Simulation summary

vdW-DF-cx predicts that NiPtCu6 (Fm-3m) has an atomic volume of 11.8 Å³ per atom.
GGA-PBE gives Ti2AlC MAX phase (P63/mmc) (at 9 GPa) an atomic volume of 13.2 Å³ per atom.
r²SCAN gives TiHfPb₂O₆ (Pmm2) an atomic volume of 13.6 Å³ per atom.
PBE+D3(BJ) gives chalcopyrite AgGaS2 (I-42d) (started as I-42d) an atomic volume of 21.6 Å³ per atom. Measurements on it find a volume of 21.30 Å³/atom (diffraction).
SevenNet-0 (machine-learned potential) predicts that Ni₂Zr₃CoSi₃ (P3m1) (remark: doubtful: it relaxed to a cell whose proportions differ from the given one's by over 8%) has an atomic volume of 16.8 Å³ per atom.
GGA-PBEsol predicts that Sn₂SrAs₂ (R3̄m) (+1.6% biaxial strain in the (0001) plane) has an atomic volume of 27.6 Å³ per atom. In the lab, unstrained Sn2SrAs2 (R-3m) shows a volume of 27.27 Å³/atom (diffraction).
rigid-ion Morse (force field) predicts that MgZnZr2O6 (Cm) has an atomic volume of 11.1 Å³ per atom.
GFN1-xTB (tight binding) predicts that Ti₄CN₃ (R3̄m) (-1.5% biaxial strain in the (0001) plane) has an atomic volume of 9.2 Å³ per atom.
PET-MAD-S 1.6 (machine-learned potential) predicts that Ge5C3 (Pmm2) has an atomic volume of 14.1 Å³ per atom.
GGA-PBEsol predicts that SnSi₄Ge₅ (I4̄m2) (-3.6% biaxial strain in the (001) plane) has an atomic volume of 21.8 Å³ per atom.
GGA-PBE gives NiRuGe₂ (P4/mmm) an atomic volume of 13.5 Å³ per atom.
DFT-LDA predicts that HfAgTeSe (R3m) (at 8 GPa) has an atomic volume of 20.4 Å³ per atom.